hybrid DFT (HSE06) predicts that CoIrPb$_2$ in P4/mmm has a density of states within about 0.2 eV of the Fermi level of 0.482 states/eV per atom, a spin polarisation near the Fermi level of -26.67 % and a largest spin moment on one atom of 1.962 μB.

GFN1-xTB (tight binding) predicts that ordered In$_{0.2}$Ga$_{0.8}$P$_{0.4}$As$_{0.6}$ in Imm2 (uniaxial strain ε = -3% along [010]) has a volume of 23 Å³/atom.

hybrid DFT (HSE06) predicts that ordered Hf$_{0.5}$Zr$_{0.5}$S in Pmma has a calculated band gap of 0.0 eV.

PBEsol+DMFT gives Fe$_2$Ga$_2$Se$_5$ in P$\bar{3}$m1 (remark: not the ground state) a largest lasting moment of a d shell in the paramagnet of 3.800 μB and a largest instantaneous moment of a d shell of 3.833 μB.

HSE12s predicts that Mn5Ga2Ge in I-4m2 (+1% biaxial strain in the (001) plane) (remark: not the ground state) has a calculated band gap of 0.0 eV.

DFT (r2SCAN) gives HfPRh in Pnma (+3% biaxial (001) strain at constant perpendicular cell length) (remark: doubtful) a density of states within about 0.4 eV of the Fermi level of 0.210 states/eV per atom.

DFT-LDA predicts that cobalt(III) bromide in C2/m has a volume of 22 Å³/atom.

DFT (r2SCAN) gives CsPo in Fm$\bar{3}$m a volume of 61 Å³/atom.

PBEsol+DMFT predicts that MnMoRuZn in F$\bar{4}$3m (using the MoMnFeZn cell parameters) has a calculated band gap of 0.0 eV.

DFT (r2SCAN) gives Cu$_2$HgS$_2$SiTe$_2$ in Fmm2 a volume of 24 Å³/atom.

DFT (r2SCAN) gives AlIrO$_4$ in I4$_1$md a lattice constant a of 6.271 Å, a lattice constant c of 5.979 Å, a density of 8.001 g/cm³, a mean distance to the nearest neighbour of 1.890 Å, a shortest distance from Ir to its first shell of neighbours of 1.920 Å and a longest distance from Ir to its first shell of neighbours of 1.979 Å.

DFT (PBEsol) predicts that MgTiPd4 in Cmmm has a density of states within about 0.2 eV of the Fermi level of 0.585 states/eV per atom.

DFT (r2SCAN) predicts that Al$_3$Co$_3$NbTa in P4mm ((001) in-plane biaxial strain of -1%) has an energy relative to the unstrained cell of 1.836 meV/atom and a mean in-plane stress, positive in tension of -2.077 GPa.

As measured, unstrained InNi2U2 (P4/mbm) has a = 7.374 Å (X-ray diffraction). DFT (PBEsol) gives InNi$_2$U$_2$ in P4/mbm ((001) in-plane biaxial strain of +0.8%) a lattice constant a of 7.509 Å, a lattice constant c of 3.236 Å, a density of 12.89 g/cm³, a mean distance to the nearest neighbour of 2.746 Å, a shortest distance from U to its first shell of neighbours of 2.694 Å and a longest distance from U to its first shell of neighbours of 2.772 Å.

DFT (PBEsol) predicts that Bi$_2$SbZr$_3$ in Cmcm (uniaxial strain ε = -4.5% along [010]) has a density of states within about 0.4 eV of the Fermi level of 0.673 states/eV per atom, an energy relative to the unstrained cell of 29.29 meV/atom and a uniaxial stress, positive in tension of -9.120 GPa.

DFT (PBEsol) gives Ca$_4$Cu$_3$Zn in Pmm2 a formation energy of -0.1 eV/atom.

DFT (r2SCAN) gives SrB2O3F2 in P31m a volume of 10 Å³/atom.

hybrid DFT (HSE06) predicts that Ca$_5$O$_{15}$Sb$_3$Ta in P3m1 has a calculated smallest direct gap of 3.198 eV.

BLYP gives CoIr$_2$Y$_2$ in Immm (remark: doubtful: it includes the strain energy of another functional's geometry) a formation energy of -0.7 eV/atom.

MGGAC gives HgTcF6 in C2/m (+3.38% shear strain between [001] and [010]) (remark: doubtful: the average over energy may be far from the value at the Fermi level itself, and can even change the other way) a density of states within about 0.2 eV of the Fermi level of 0.983 states/eV per atom.

v2-sregTM gives CdCoF$_5$ in Immm a largest spin moment on one atom of 3.214 μB.

PET-MAD-S 1.6 (machine-learned potential) predicts that ordered LiCNSe$_{0.5}$S$_{0.5}$ in Pm has a bulk modulus of 16 GPa.

DFT (r2SCAN) predicts that CuIr$_7$ in Fm$\bar{3}$m has a density of states within about 0.4 eV of the Fermi level of 1.195 states/eV per atom, a shear modulus (Hill average) of 181.2 GPa, a Young's modulus (Hill average) of 462.8 GPa, a highest zone-centre vibration of the computed cell of 209.5 cm⁻¹, a Poisson's ratio (Hill average) of 0.277 and a longitudinal speed of sound in a polycrystal of 5.299 km/s.

Measurements on Nb (Im-3m) find a refractive index of 2.92 (at 527.6 nm). DFT (PBEsol) gives niobium metal in Im$\bar{3}$m (remark: doubtful: two programs disagree under PBEsol) a refractive index at 589 nm of 2.916.